First-principles data

With PET-OMat-S (machine-learned potential), we obtain for orthorhombic AlInZnO4 in Imma (-4.5% [010] uniaxial strain) an atomic volume of 11.3 Å³/atom. Calculations on HfNbMo2 in P2/m with vdW-DF-cx yield a calculated bandgap energy of 0.00 eV. Calculations on NaCl-type ZnS with DFT-PBEsol yield an arithmetic mean of the Voigt and Reuss shear moduli of 50.45 GPa, a Young's modulus (Voigt–Reuss–Hill average) of 129.6 GPa, a C11 of 161.2 GPa, a C12 of 69.35 GPa, a C44 of 53.72 GPa and an isotropic Poisson ratio (VRH) of 0.284. In the lab, ZnS (F-43m) shows a Young's modulus of 74.5 GPa (Cleartran). In the lab, ZnS (phase not stated) shows a Poisson's ratio of 0.29. In the lab, ZnS (sphalerite, F-43m) shows a shear modulus of 31.5 GPa (298 K, isotropic average). With DFT-PBEsol, we obtain for A15 Mo3Si in Pm-3n an atomic volume of 14.4 Å³/atom. Measurements on it find a volume of 14.64 Å³/atom (diffraction). Calculations on trigonal Zn4Pb4S3Te5 in P3m1 with DFT-r2SCAN yield a calculated bandgap energy of 0.00 eV. With DFT-PBEsol, we obtain for tetragonal TiHfSr2O6 in I4/m (+3% equibiaxial strain in (001)) a strain-induced change in total energy of 20.68 meV per atom and a direction-averaged in-plane stress σip (positive for tension) of 8.698 GPa. Calculations on greenockite (CdS) with DFT (LDA) (remark: doubtful: it includes the strain energy of another functional's geometry) yield a total energy per atom referenced to the zinc-blende (B3) structure of -0.93 meV per atom. With DFT-r2SCAN, we obtain for rhombohedral Si2GeSn in R3m (-3.6% equibiaxial strain in (0001)) a DOS within ~0.2 eV of EF of 0.128 states/eV per atom. With PBE+D3(BJ), we obtain for hexagonal SnSSe in P-6m2 (constrained to the MoSSe lattice) a mean NN distance of 2.694 angstrom and a mean distance d_avg of the 6 nearest atoms from the Sn site of 2.694 angstrom. Calculations on NbMo2 in P-3m1 (+3.6% biaxial strain in the (0001) plane) with rSCAN yield a DOS within ~0.2 eV of EF of 0.536 states/eV per atom and an average Fermi velocity of 7.450 10⁵ m/s. Calculations on rhombohedral AgLi3Cl4 in R-3m with DFT-PBEsol yield an E_form of -1.50 eV per atom. Calculations on monoclinic NiFeBP in Pm (at p = 8 GPa) with DFT (LDA) yield an atomic volume of 9.0 Å³/atom. With DFT-PBEsol, we obtain for Zn4S3Se in P3m1 a static dielectric constant ε0 of 9.3. With DFT-PBEsol, we obtain for monoclinic WNb3O8 in P2/m ([010] axis strained by -3%, remaining dimensions unchanged) a calculated bandgap energy of 0.00 eV. Calculations on MoSeTe in P-6m2 with DFT-PBE (remark: doubtful) yield a directional harmonic mean hole mass ⟨1/mh*⟩⁻¹ of 0.982 m_0. Calculations on cubic ReMnSr2O6 in Fm-3m with DFT-PBEsol (remark: doubtful) yield an atomic volume of 11.8 Å³/atom. With DFT (LDA), we obtain for tetragonal PbAgLaSb in P4/nmm an atomic volume of 25.6 Å³/atom. With DFT-r2SCAN, we obtain for a sheet of TiSnSe4 (remark: without LO-TO splitting) a top zone-centre optical mode of 276 cm-1. With DFT-PBE, we obtain for trigonal ZnCdCaS3 in P3m1 (+1% equibiaxial strain in (0001)) a calculated bandgap energy of 1.51 eV. With DFT-PBEsol, we obtain for cubic TiP in Fm-3m (C2/m before relaxation) a density of 4.361 g/cm³, a mean NN distance of 2.467 angstrom, a cell parameter a of 4.933 angstrom and a minimum pair distance r_min around Ti sites of 2.467 angstrom. Measurements on TiP (hexagonal, P63/mmc) find a density of 4.08 g/cm³ (298 K). Calculations on calcite-type FeCO3 with DFT-PBE (remark: not the ground state) yield a magnetization M of 0.00 μB per atom. Calculations on rhombohedral AlGaNAs in R3m (-1% [0001] uniaxial strain) with DFT-PBE yield a cell parameter a of 3.558 angstrom, a unit cell dimension c of 18.07 angstrom, a density of 4.668 g/cm³, a mean NN distance of 2.105 angstrom, a shortest Ga nearest-neighbour distance of 1.988 angstrom and a longest Ga bond length in the first coordination shell of 1.988 angstrom. With DFT-PBEsol, we obtain for trigonal Zn2CaP2 in P-3m1 (under biaxial strain of +1.5% in the (11-20) plane, other dimensions fixed) a directional harmonic mean hole mass ⟨1/mh*⟩⁻¹ of 0.216 m_0, a strain-induced change in total energy of 4.153 meV per atom and a direction-averaged in-plane stress σip (positive for tension) of 2.526 GPa. Calculations on akimotoite (MgSiO3) in R-3 (+3% equibiaxial strain in (0001)) with BLYP yield a calculated bandgap energy of 4.95 eV. As measured, unstrained MgSiO3 (enstatite, Pbca) has a band gap of 8.8 eV (300 K, normal-incidence specular reflectance). Calculations on spinel Sn3N4 with WC (remark: doubtful: the gap is so narrow that the bands may be crossed or inverted) yield a calculated bandgap energy of 0.14 eV. In experiments on it, the band gap is 1.6 eV (γ, spinel, direct, approximate). Calculations on MgAu3 in Cmmm with DFT-PBE yield an E_form of -0.40 eV per atom. With DFT-PBE, we obtain for B1 PbS (+4.5% [110] uniaxial strain) a density of 7.206 g/cm³, a mean NN distance of 2.993 angstrom, a shortest Pb nearest-neighbour distance of 2.993 angstrom, a longest Pb bond length in the first coordination shell of 3.038 angstrom and an average strain perpendicular to the loading direction of -1.335 %. Experiment gives unstrained PbS (cubic, Fm-3m) a density of 7500 kg/m³, or 7.5 g/cm³ (299 K). With DFT-PBE, we obtain for Co3NiSi8 in C2/m (+1% uniaxial strain along [100]) a DOS within ~0.4 eV of EF of 0.279 states/eV per atom, a strain-induced change in total energy of 0.890 meV per atom and a uniaxial stress σ (positive in tension) of 2.362 GPa. Calculations on r-BN with rev-vdW-DF2 yield an atomic volume of 8.8 Å³/atom. When BN (F-43m) is measured, the volume is 5.91 Å³/atom (diffraction). With PET-OMAD-S (machine-learned potential), we obtain for trigonal Nb4TaZrN6 in P3m1 (at p = 10 GPa) an atomic volume of 10.4 Å³/atom. With DFT-PBE, we obtain for monoclinic Pb2AsPS6 in C2/m a density of 5.462 g/cm³, a mean NN distance of 2.468 angstrom, a cell parameter a of 11.36 angstrom, a unit-cell edge length b of 6.703 angstrom, a unit cell dimension c of 6.824 angstrom and a conventional unit-cell parameter β of 123.5 °. Calculations on NaLiFe2Sb2 in P4mm with DFT-PBEsol yield a DOS within ~0.2 eV of EF of 0.486 states/eV per atom and a maximum spin magnetic moment on a single atom of 2.292 μ_B.